First-principles data

At the optB88-vdW level, VZr₃Si₄C₈ (P1, No. 1) shows a DOS within ~0.4 eV of EF of 0.222 states/eV per atom.
At the TM level, PdCuNi₁₀ (P6̄m2, No. 187) shows a DOS within ~0.4 eV of EF of 1.468 states/eV per atom, a spin polarization P close to the Fermi level of -71.69 % and a max. atomic spin moment ms of 0.738 Bohr magnetons.
At the r2SCAN level, BaMgCdGa2 (F222) shows a DOS within ~0.4 eV of EF of 0.433 states/eV per atom.
At the OFR2 level, MnCsC₃N₃ (Fm3̄m, No. 225) (-2.25% uniaxial strain along [111], other dimensions held) shows a DOS within ~0.4 eV of EF of 0.221 states/eV per atom, a spin polarization P close to the Fermi level of -97.56 % and a max. atomic spin moment ms of 1.473 Bohr magnetons.
At the vdW-DF2 level, pyrochlore V₂Lu₂O₇ (Fd3̄m, No. 227) shows a DOS within ~0.4 eV of EF of 0.397 states/eV per atom, a spin polarization P close to the Fermi level of 93.44 % and a max. atomic spin moment ms of 0.965 Bohr magnetons. When it is measured, the ordered moment is 0.97 μB (powder, for V, 5 K, SQUID saturation moment per V).
At the BEEF-vdW level, Mo₄WSi₃ (I4/mcm, No. 140) shows a DOS within ~0.4 eV of EF of 0.676 states/eV per atom.
According to r2SCAN+SOC, AlHfZr₄N₆ (C2/m, No. 12) (+0.5% biaxial strain in the (001) plane) has a DOS within ~0.4 eV of EF of 0.254 states/eV per atom.
At the SCAN+rVV10 level, Pt₃VSe₆Te₂ (P3m1, No. 156) (remark: doubtful: the cells may differ in a second way, such as a distortion that only some of them made, so their differences needn't come from the stated change) shows a DOS within ~0.4 eV of EF of 0.386 states/eV per atom.
At the TM level, Al₁₁Cr₄ (P1̄, No. 2) (+3.6% uniaxial strain along [100]) shows a DOS within ~0.4 eV of EF of 0.450 states/eV per atom, a spin polarization P close to the Fermi level of -39.68 % and a max. atomic spin moment ms of 1.764 Bohr magnetons.
According to SCAN+rVV10, ZnMn₈Nb₃ (P3m1, No. 156) (remark: doubtful: the average over energy may be far from the value at the Fermi level itself, and can even change the other way) has a DOS within ~0.4 eV of EF of 1.068 states/eV per atom.
According to mBEEF, ordered Ba₀.₅Ca₁.₅Pt₃Cu (R3m, No. 160) has a DOS within ~0.4 eV of EF of 0.440 states/eV per atom.
According to PBEsol, Co₆Ir₃MoNb₂ (Pmmm, No. 47) (+2.4% biaxial strain in the (001) plane, other dimensions held) has a DOS within ~0.4 eV of EF of 0.896 states/eV per atom, a spin polarization P close to the Fermi level of -7.19 %, a max. atomic spin moment ms of 0.425 Bohr magnetons, a strain energy per atom of 27.68 meV/atom and an avg. in-plane stress (+ = tension) of 13.78 GPa.
According to HSE12, Co (Cmcm) (no spin) has a DOS within ~0.4 eV of EF of 0.557 states/eV per atom.
At the LDA level, Re₂NbWTe₈ (Imm2, No. 44) (remark: doubtful: the average over energy may be far from the value at the Fermi level itself, and can even change the other way) shows a DOS within ~0.4 eV of EF of 0.585 states/eV per atom.
According to rVV10, NbSn₂TiTe₈ (P3m1, No. 156) has a DOS within ~0.4 eV of EF of 0.697 states/eV per atom, a Hill-averaged shear modulus GH of 12.59 GPa, a VRH-averaged elastic modulus E of 33.54 GPa, a second-order elastic constant C11 of 64.89 GPa, a second-order elastic constant C12 of 25.24 GPa and a second-order elastic constant C13 of 21.94 GPa.
According to TM, W₃TaS₇Te (P3m1, No. 156) has a DOS within ~0.4 eV of EF of 0.211 states/eV per atom.